{"compound": "monoclinic Sr₂Y₂O₅", "space_group": "P2₁/m", "method": "r2SCAN", "cell volume per atom [Å^3/atom]": 15.3}
{"compound": "monoclinic BaTi₂Se₅", "space_group": "P2₁/m", "method": "r2SCAN", "cell volume per atom [Å^3/atom]": 25.6}
{"compound": "rhombohedral CrIrO₆", "space_group": "R-3", "method": "r2SCAN", "cell volume per atom [Å^3/atom]": 10.5}
{"compound": "Rh40Be19Si21", "space_group": "I4/m", "method": "r2SCAN", "cell volume per atom [Å^3/atom]": 11.6}
{"compound": "monoclinic Mn₃Fe₂Ge", "space_group": "P2/c", "method": "r2SCAN", "cell volume per atom [Å^3/atom]": 12.6}
{"compound": "Tl3CdNi4O14", "space_group": "R-3m", "method": "r2SCAN", "cell volume per atom [Å^3/atom]": 10.6}
{"compound": "trigonal Tl₆Ba₆Hf₄IrTa₇O₃₆", "space_group": "P3m1", "method": "r2SCAN", "cell volume per atom [Å^3/atom]": 13.7}
{"compound": "triclinic VSbF₈", "space_group": "P-1", "method": "r²SCAN+rVV10", "cell volume per atom [Å^3/atom]": 14.0}
{"compound": "rhombohedral ZnVO₂", "space_group": "R-3m", "method": "r2SCAN", "cell volume per atom [Å^3/atom]": 9.8}
{"compound": "triclinic Li(CF₄)₂(PF₆)", "space_group": "P-1", "method": "r²SCAN+rVV10", "cell volume per atom [Å^3/atom]": 12.0}
{"compound": "Ru3As2", "space_group": "P21/m", "method": "r²SCAN+rVV10", "cell volume per atom [Å^3/atom]": 14.5}
{"compound": "tetragonal SrGa₂Sn₃", "space_group": "P4₂/mmc", "method": "r2SCAN", "cell volume per atom [Å^3/atom]": 30.2}
{"compound": "orthorhombic Fe₅AgSe₂", "space_group": "Cmcm", "method": "r²SCAN+rVV10", "cell volume per atom [Å^3/atom]": 16.8}
{"compound": "tetragonal Co₁₂Pt₄N₃", "space_group": "I4/mmm", "method": "r2SCAN", "cell volume per atom [Å^3/atom]": 11.1}
{"compound": "orthorhombic Ru₂P₂Se", "space_group": "Pbcn", "method": "r²SCAN+rVV10", "cell volume per atom [Å^3/atom]": 15.8}
{"compound": "trigonal cesium antimony bromide", "space_group": "P-3m1", "experiment": "volume = 37.80 Å³/atom (diffraction)", "method": "r²SCAN+rVV10", "cell volume per atom [Å^3/atom]": 36.6}
{"compound": "monoclinic SnO₂(N₂O₄)", "space_group": "P2₁/c", "method": "r²SCAN+rVV10", "cell volume per atom [Å^3/atom]": 13.6}
{"compound": "rhombohedral Ni₃IrO₆", "space_group": "R3", "method": "r2SCAN", "cell volume per atom [Å^3/atom]": 9.7}
{"compound": "Er2NiAs2", "space_group": "P63/mmc", "method": "r2SCAN", "cell volume per atom [Å^3/atom]": 19.9}
{"compound": "orthorhombic ZrTaN₃", "space_group": "Cmcm", "method": "r2SCAN", "cell volume per atom [Å^3/atom]": 11.2}
{"compound": "monoclinic Bi₂NiHfO₆", "space_group": "P2₁/m", "method": "r²SCAN+U+rVV10", "cell volume per atom [Å^3/atom]": 12.8}
{"compound": "monoclinic Mo₅NiP₂", "space_group": "C2", "method": "r²SCAN+rVV10", "cell volume per atom [Å^3/atom]": 13.9}
{"compound": "Mg3IrO5", "space_group": "Pmmm", "method": "r2SCAN", "cell volume per atom [Å^3/atom]": 10.6}
{"compound": "cubic Mg₂NiSn", "space_group": "F-43m", "method": "r2SCAN", "cell volume per atom [Å^3/atom]": 17.3}
{"compound": "YAu2InSe5", "space_group": "P21/m", "method": "r²SCAN+rVV10", "cell volume per atom [Å^3/atom]": 25.5}
{"compound": "monoclinic SbPSe₄", "space_group": "C2/m", "method": "r²SCAN+rVV10", "cell volume per atom [Å^3/atom]": 27.8}
{"compound": "orthorhombic FeScSe₃", "space_group": "Ibam", "method": "r²SCAN+rVV10", "cell volume per atom [Å^3/atom]": 23.6}
{"compound": "orthorhombic Co₆RhPt", "space_group": "Pmma", "method": "r2SCAN", "cell volume per atom [Å^3/atom]": 11.8}
{"compound": "triclinic In₃C₂", "space_group": "P-1", "method": "r2SCAN", "cell volume per atom [Å^3/atom]": 20.6}
{"compound": "triclinic ZrN₂O₅", "space_group": "P-1", "method": "r²SCAN+rVV10", "cell volume per atom [Å^3/atom]": 12.6}
{"compound": "trigonal ScTiSbO₆", "space_group": "P321", "method": "r²SCAN+rVV10", "cell volume per atom [Å^3/atom]": 11.1}
{"compound": "ScGa3O3", "space_group": "C2/m", "method": "r2SCAN", "cell volume per atom [Å^3/atom]": 14.2}